DFT results

* CoB in Pnma: DFT (r2SCAN) melting point 1876 K [expt.: melting point 1733 K]
* 2H-InCuO2 in P63/mmc, no. 194, +0.8% equibiaxial strain in (11-20): PET-MAD-S 1.6+D3(BJ) (machine-learned potential) volume 14 Å³ per atom [expt.: unstrained InCuO2 (R-3m): volume 13.60 Å³/atom (diffraction)]